DFT results

crystal  symmetry  functional  volume [Å³ per atom]  expt.
monoclinic NaAsS2  C2/c  r²SCAN  22.6  NaAsS2 (P21/c): volume = 23.00 Å³/atom (diffraction)
orthorhombic NiPd5  Cmmm  r²SCAN  14.3  -